Formula; Space group; System; Theory; Remark; Result; measured
tetragonal SrMgPd2Ga; No. 119; (100) surface, 4.2 Å film; mBEEF; -; electron work function 3.24 eV; -
monoclinic ordered Sc4Al0.5In0.5SeS2; No. 12; -; r2SCAN; -; calculated band-gap energy 0.00 eV; -
tetragonal Pd3PtNi4Ge2Ti2; No. 107; -; optPBE-vdW; doubtful: it includes the strain energy of another functional's geometry; formation energy per atom -0.38 eV atom⁻¹; -
tetragonal Ga2S2Te; No. 109; titanium substituting for gallium, 1 in 12; PBEsol; doubtful; calculated largest gap near E_F 1.130 eV; -
Sc3PtC; Imma; neutral Pt-on-Sc antisite (15-fold site), 30-atom cell; r2SCAN; -; density of states within about 0.4 eV of the Fermi energy 0.637 states/eV per atom; -
triclinic Ir4Rh6Ni3Pt; No. 1; -; r2SCAN; -; average volume per atom 13.4 A^3/atom; -
AgAl; C2/m; (100) surface, 12.2 Å film; PBEsol; -; surface energy 1.26 J/m²; -
Y2ScGaN4; C2/m; neutral Y interstitial, 32-atom cell, from the pure elements; PBEsol; -; E_form 3.37 eV; -
Sr2Au; Pnnm; (001) surface, 9.0 Å film; optB88-vdW; -; electron work function 2.87 eV; -
Nb2VPd9; P4/mmm; neutral Pd vacancy (site 3 of 4), 24-atom cell, from the pure elements; r2SCAN; doubtful; E_form 2.20 eV; -
rhombohedral Ru3RhCo3; No. 160; (11-20) surface, 5.2 Å film; r2SCAN; -; magnetization M 1.17 μB/atom; -
tetragonal Mg4Au5Cu; No. 123; -; PBEsol; -; bulk elastic modulus 103 GPa; -
chalcopyrite AgGaS2; No. 122; carbon substituting for gallium, 1 in 8; r2SCAN; -; "calculated largest gap near E_F 1.241 eV; calculated gap between the highest occupied and lowest unoccupied levels 0.000 eV"; undoped AgGaS2 (I-42d): band gap = 2.73 eV
LiSrBi; Pnma; (100) surface, 8.1 Å film; r²SCAN+D4; doubtful: the cells may differ in a second way, such as a distortion that only some of them made, so their differences needn't come from the stated change; surface energy 0.80 J/m²; -
hexagonal SbSeCl; No. 186; 2D sheet, 2 layers; HSE06+D3; -; calculated minimum direct band gap 1.429 eV; -
monoclinic La2Pd2Cu; No. 12; manganese substituting for copper, 1 in 6; PET-OMat-S (machine-learned potential); -; energy of substitution 0.64 eV; -